Within r2SCAN, C₂GeSi (space group P4̄m2, tetragonal) is found to have a calculated electronic band gap of 1.80 eV.

Within BLYP, a 2H-Si(101̄0) slab (H-terminated 16.6 Å slab) is found to have a calculated electronic band gap of 0.84 eV. As measured, bulk Si (4-layer polytype, P63/mmc) has a band gap of 1.2 eV (optical transmission).

a trirutile-type MgO₆Ta₂(001) slab (d_slab = 4.6 Å) was studied in HSE06@PBE, where its calculated electronic band gap equals 3.67 eV. When MgO6Ta2 (P42/mnm) is measured, the optical gap is 4.28 eV (at an unstated temperature, from the absorption edge in transmission, on a single crystal).

an AgCuIn₄(110) slab (space group Cmme, orthorhombic) (d_slab = 9.4 Å) was studied in optB88-vdW, where its calculated electronic band gap equals 0.00 eV.

an orthorhombic LaO₄Ta(010) slab (d_slab = 15.0 Å) was studied in PBE, where its calculated electronic band gap equals 3.32 eV.

A (101) film of BaMn2P2 (about 11 Å thick, with As for the outermost P) was studied in PBEsol, where its calculated electronic band gap equals 0.00 eV.

Within rSCAN, the (010) surface of TiNiAl4 (space group Amm2) (5.9 Å film) is found to have a calculated electronic band gap of 0.00 eV.

Within HSE06, the (11-20) surface of Al2NP (space group P3m1) (3.4 Å film) is found to have a calculated electronic band gap of 3.61 eV.

Within HSE06@PBE, the (100) surface of rutile SnO2 (space group P42/mnm) (9.5 Å film) is found to have a calculated electronic band gap of 3.08 eV. Measurements on SnO2 (P42/mnm) find a band gap of 3.7 eV (n-type).

Within PBEsol, a Cd₂MgS₃(100) slab (space group Pmn2₁, orthorhombic) (d_slab = 8.2 Å) is found to have a calculated electronic band gap of 2.13 eV.

Within HSE06@PBE, MgZnSnO4 (space group Imma) is found to have a calculated electronic band gap of 2.62 eV.

CGeSi₆ (space group R3, rhombohedral) was studied in RPBE, where its calculated electronic band gap equals 0.00 eV.

TiPtGe2 (space group Pmn21) was studied in r2SCAN, where its calculated electronic band gap equals 0.00 eV.

Within revPBE, a rock salt CaTe(110) slab (space group Fm3̄m, cubic) (d_slab = 15.6 Å) is found to have a calculated electronic band gap of 1.37 eV. As measured, bulk CaTe (Fm-3m) has an optical gap of 4.1 eV.

Within LDA, SnMgO2 (space group P21/m) is found to have a calculated electronic band gap of 1.74 eV.

Al₅GaN₃P₃ (space group P1, triclinic) was studied in PBE0, where its calculated electronic band gap equals 1.87 eV.

Within LDA, a slab model of the (0001) surface of Sb (t ≈ 15 Å, outermost Sb atoms replaced with As) is found to have a calculated electronic band gap of 0.00 eV.

Within PBE0@PBE, a nanosheet of S₃Sb₂ (space group Pnma, orthorhombic) (2 monolayers) is found to have a calculated electronic band gap of 2.42 eV. As measured, bulk S3Sb2 (antimonite, Pnma) has a band gap of 1.7 eV.

Within HSE06@PBE, GaAlO3 (space group R3c) is found to have a calculated electronic band gap of 5.31 eV. As measured, GaAlO3 (alloy, R-3c) has a band gap of 6.45 eV (film, XPS energy-loss onset).

Within LDA, Ge₂HfO₈Zr (space group I4̄m2, tetragonal) (remark: doubtful) is found to have a calculated electronic band gap of 4.22 eV.

Within PBEsol, an Al₃Ni₂(0001) slab (space group R3̄m, rhombohedral) (d_slab = 9.9 Å) is found to have a calculated electronic band gap of 0.00 eV.

A slab model of the (101) surface of AgO (t ≈ 8 Å, outermost O atoms replaced with Se) was studied in HSE06, where its calculated electronic band gap equals 0.00 eV.

A nanosheet of BrC₄I₃Y₄ was studied in r2SCAN, where its calculated electronic band gap equals 0.00 eV.

Rh2CoNiTi3Al (space group Amm2) was studied in PBEsol, where its calculated electronic band gap equals 0.00 eV.